DFT results

crystal & space group & system & experiment & functional & remark & result \\
\hline
CuTa$_{4}$ & #87 & - & - & PET-OMat-S (machine-learned potential) & - & formation enthalpy 0.11 eV/atom \\
SnInTa$_{6}$ & #200 & - & - & SevenNet-l3i5 (machine-learned potential) & - & longitudinal wave velocity of the polycrystalline aggregate 3.976 km s⁻¹; polycrystalline transverse sound velocity 1.678 km s⁻¹; Debye temperature (elastic) 211.9 K \\
CrPt3 & P63/mmc & spins up-down-up-down & - & AM05 & doubtful & total energy with respect to the solution started from parallel spins 9.564 meV per Cr atom \\
Cu3BiTe4 & P-43m & - & - & DFT (LDA) & - & density of states within about 0.2 eV of the Fermi energy 0.570 states/eV per atom \\
Pt$_{3}$Nb & #59 & - & - & DFT-HSE06 & - & density of states within about 0.2 eV of the Fermi energy 0.387 states/eV per atom \\
In$_{4}$GaAlAs$_{6}$ & Cm, monoclinic & - & - & PET-MAD-S 1.6 (machine-learned potential) & - & formation enthalpy -0.41 eV/atom \\
Pb$_{3}$AsClBr$_{2}$ & #123 & - & - & r2SCAN+rVV10 & doubtful: it includes the strain energy of another functional's geometry & formation enthalpy -0.80 eV/atom \\
Al$_{2}$InVBa$_{2}$S$_{8}$ & #111 & on the lattice of Sr2VInAl2S8 & - & MS0 & - & magnetization M 0.14 μB per atom \\
InMg$_{3}$Zn$_{4}$La$_{4}$ & #6 & - & - & PET-OMat-S (machine-learned potential) & - & formation enthalpy -0.29 eV/atom \\
BiSnAu$_{2}$In & #12 & - & - & HISS & - & density of states within about 0.2 eV of the Fermi energy 0.314 states/eV per atom \\
M'-yttrium tantalate & #13 & +1.2% shear strain between [100] and [010] & unstrained YTaO4 (C2/c): band gap 5.0 eV (transmittance) & rev-vdW-DF2 & - & calculated minimum direct band gap 4.529 eV \\
Cd$_{6}$STe$_{5}$ & #156 & - & - & WC & - & calculated minimum direct band gap 0.268 eV \\